{"compound": "rock-salt CaS", "space_group": "Fm-3m, No. 225", "system": "-1.2% [001] uniaxial strain", "method": "GLLB-SC", "hole mass (harmonic mean over directions) [m_e]": 0.591}
{"compound": "wurtzite ZnS", "space_group": "P63mc", "method": "vdW-DF", "hole mass (harmonic mean over directions) [m_e]": 0.442, "measured": "hole mass 1.4 m_e (along c, top)"}
{"compound": "SnGeO4", "space_group": "Cmmm", "method": "DFT (PBE)", "hole mass (harmonic mean over directions) [m_e]": 1.379}
{"compound": "CaMg2Sb2", "space_group": "P-3m1, No. 164", "system": "(0001) plane strained biaxially by -1%", "method": "DFT (PBEsol)", "hole mass (harmonic mean over directions) [m_e]": 0.217, "energy relative to the unstrained cell [meV/atom]": 1.765, "mean in-plane stress, positive in tension [GPa]": -1.009}